| formula | space group | case | experiment | theory | remark | mean atomic volume [Å3/atom] |
|---|---|---|---|---|---|---|
| ordered LiIn₀.₅Al₀.₅Se₀.₅S₁.₅ | Cm | - | - | r2SCAN+D3(BJ)-ATM | - | 21.5 |
| Ir5 Mo1 | Cmmm | under an applied pressure of 8 GPa | - | HSE12s | - | 13.8 |
| ilmenite NiTiO₃ | - | +3% uniaxial strain parallel to [11̄00] | unstrained NiTiO3 (R-3): volume 10.11 Å³/atom (diffraction) | GGA-PBEsol | not the ground state | 9.9 |
| Hf2NbC3 | P-3m1 | - | - | HSE | - | 12.0 |
| Ca1 Sb1 Sc1 | P4/nmm | - | - | r2SCAN+SOC | - | 27.2 |
| Ba1 Bi2 O4 | C2/m | - | - | r2SCAN+D3(BJ) | - | 19.1 |
| Au1 O2 Sc1 | R3̄m | - | - | HSE | - | 13.8 |
| At4 Cl3 F1 Sr4 | I4̄2m | - | - | PET-MAD-S 1.6+D3(BJ) (machine-learned potential) | - | 32.0 |
| Na2ThAs2 | P-3m1 | +1.2% biaxial strain in the (11-20) plane | - | HSE | - | 26.8 |
| LaAu2In2 | I4/mmm | - | - | GGA-PBEsol | - | 23.4 |
| ordered In₀.₇₅Al₀.₂₅P₀.₅Sb₀.₅ | Pmm2 | - | - | GGA-PBEsol | - | 28.3 |
| Au1 In1 La1 Zn2 | F222 | - | - | AM05 | - | 20.5 |
| NiAuSn2 | P-3m1 | - | - | GGA-PBEsol | - | 19.2 |
| Ca1 N6 | Fddd | - | - | GGA-PBEsol | - | 13.0 |
| Nb1 Ni2 O7 P1 | Cm | - | - | MACE-MPA-0 (machine-learned potential) | not the ground state | 12.3 |
| Co1 Ta1 Ti1 | Ima2 | - | - | EAM (force field) | - | 15.6 |
| LaAsO3 | R3m | - | - | SevenNet-0+D3(BJ) (machine-learned potential) | - | 20.5 |
| Hf2 S3 Se2 Te1 Ti1 | Cm | - | - | rVV10 | - | 24.4 |
| Ti2MoC2Si | P3m1 | - | - | vdW-DF2 | - | 12.7 |
| ordered CoNiAs₀.₂₅P₀.₇₅ | I4mm | under an applied pressure of 2.5 GPa | - | GGA-PBEsol | - | 11.0 |
| Ir7 Mn1 | Fm3̄m | - | - | GGA-PBEsol | not the ground state | 13.8 |
| TiNiCuAl | F-43m | at 4 GPa | - | r²SCAN | - | 12.6 |
| NbPt2S6 | C2/m | - | - | r2SCAN+rVV10 | - | 20.1 |
| BaZn2Sb | P4mm | - | - | AM05 | - | 28.1 |